Computed values

compound	symmetry	case	method	remark	result	expt.
ordered Sn0.5Si0.5O2	Cmmm, no. 65	+1.5% (010) biaxial strain, out-of-plane dimension fixed	PBEsol	-	average nearest-neighbour interatomic distance 1.864 Å; minimum distance from Sn to its nearest neighbors 2.049 Å; d_max from Sn to its first coordination shell 2.082 Å	-
Li2TaNbO6	R3, no. 146	-	r²SCAN	doubtful: it includes the strain energy of another functional's geometry	heat of formation -2.84 eV/atom	-
LaSbAl2O6	R32, no. 155	-	r²SCAN	-	calculated Eg 2.02 eV	-
wurtz-stannite Li2CdSnS4	-	under biaxial strain of +2.4% in the (001) plane	PET-MAD-S 1.6 (machine-learned potential)	-	mean atomic volume 23.6 A^3/atom	unstrained Li2CdSnS4 (Pmn21): volume 22.48 Å³/atom (296 K, diffraction)
TaTi2VSi4	Pmm2, no. 25	-	PET-OMAD-S (machine-learned potential)	doubtful: it relaxed to a cell whose proportions differ from the given one's by over 8%	heat of formation -0.47 eV/atom	-
B2 SiRu	-	under biaxial strain of -1.6% in the (001) plane	r²SCAN	-	N(E) within ~0.2 eV of EF 0.103 states/eV per atom	-
ordered HgS0.5Se0.5	P3m1, no. 156	uniaxial [0001] strain of +1%	LDA	-	mean atomic volume 26.6 A^3/atom	-
Ir2PtNiSi4	Amm2, no. 38	-	PET-OMat-S (machine-learned potential)	-	mean atomic volume 13.5 A^3/atom	-
TiSiC2	P3m1, no. 156	+3.6% (0001) biaxial strain, out-of-plane dimension fixed	PBE	-	average nearest-neighbour interatomic distance 1.979 Å; minimum distance from Si to its nearest neighbors 1.916 Å; d_max from Si to its first coordination shell 2.009 Å	-
Ge2ZrTiO6	Pmm2, no. 25	at 3 gigapascals	PBEsol	-	mean atomic volume 12.7 A^3/atom	-
CrNbN2	P4/mmm, no. 123	[001] axis strained by +1.6%, remaining dimensions unchanged	PBE	-	N(E) within ~0.2 eV of EF 0.463 states/eV per atom; Fermi velocity averaged over the Fermi surface 5.914 10⁵ m/s; spin polarization ratio near the Fermi energy 1.89 %; largest atomic spin magnetic moment 2.339 μB	-
Lu2Fe9Ni3Sb7	P-6, no. 174	-	PBE	-	unit-cell parameter a 9.725 Å; c 4.321 Å	-
SnZnO2	P4mm	-	LDA	without LO-TO splitting	top zone-centre optical mode 552 1/cm	-
GeSi2	Imm2	-	PET-OMAD-S (machine-learned potential)	without LO-TO splitting	top zone-centre optical mode 475 1/cm	-
LaFeSe3	Pm-3m, no. 221	-	LDA	-	total magnetic moment per atom 0.50 μ_B/atom	-
CdCl2-type cobaltous chloride	-	uniaxial [11-20] strain of +1.6%	HSE06	-	calculated Eg 4.17 eV	unstrained CoCl2 (R-3m): optical gap 3.35 eV (single crystal, charge-transfer absorption edge)
Mn3Co3Sn2	Amm2	-3% biaxial strain in the (001) plane	r²SCAN	doubtful	mean atomic volume 14.4 A^3/atom	-
Pt	Fm-3m	-	PBEsol	-	C44 80.58 GPa; Voigt-Reuss-Hill Poisson ratio ν_VRH 0.392; isotropic aggregate VS 1.777 km/s; ΘD (elastic) 242.7 K	C44 76.5 GPa (single crystal, 300 K), Poisson's ratio 0.39 (fcc, 293 K), transverse speed of sound 1700 m/s (298 K, approximate typical value), Debye temperature 234 K (0 K)
Na2V4O9	C2/m, no. 12	-	r²SCAN	-	largest atomic spin magnetic moment 1.110 μB	-
SrCoCO2	P4/mmm, no. 123	-	PBEsol	-	mean atomic volume 11.3 A^3/atom	-
LaSO	Cmce, no. 64	uniaxial [100] strain of -1.5%	r2SCAN0	-	calculated Eg (direct) 4.146 eV	-
alumotantite (aluminum orthotantalate)	-	[010] axis strained by +2%, remaining dimensions unchanged	HSE06@PBE	-	calculated Eg 5.20 eV	-
ordered W0.75Mo0.25O3	P4, no. 75	under biaxial strain of -2% in the (001) plane	r2SCAN+rVV10	-	mean atomic volume 12.9 A^3/atom	-
BiSc6AlN8	Pmm2, no. 25	-	PBE	-	mean atomic volume 11.9 A^3/atom	-